DFT results

Calculations on In2GaAlSb4 (space group Pmm2) (+2% biaxial strain in the (001) plane) with DFT (PBEsol) yield a cell volume per atom of 32.3 Å3/atom.

Calculations on GaP (-2% uniaxial strain parallel to [110]) with DFT (PBEsol) yield a cell volume per atom of 19.9 Å3/atom. Measurements on unstrained GaP (F-43m) find a volume of 20.24 Å³/atom (diffraction).

With GFN1-xTB (tight binding), we obtain for 4H-Ge (ε_biax = +1.5% in the (0001) plane) a cell volume per atom of 24.9 Å3/atom. In the lab, unstrained Ge (Fd-3m) shows a volume of 22.63 Å³/atom (diffraction).

Calculations on ZnBC (space group P-6m2) with DFT (PBE) (remark: doubtful) yield a cell volume per atom of 10.0 Å3/atom.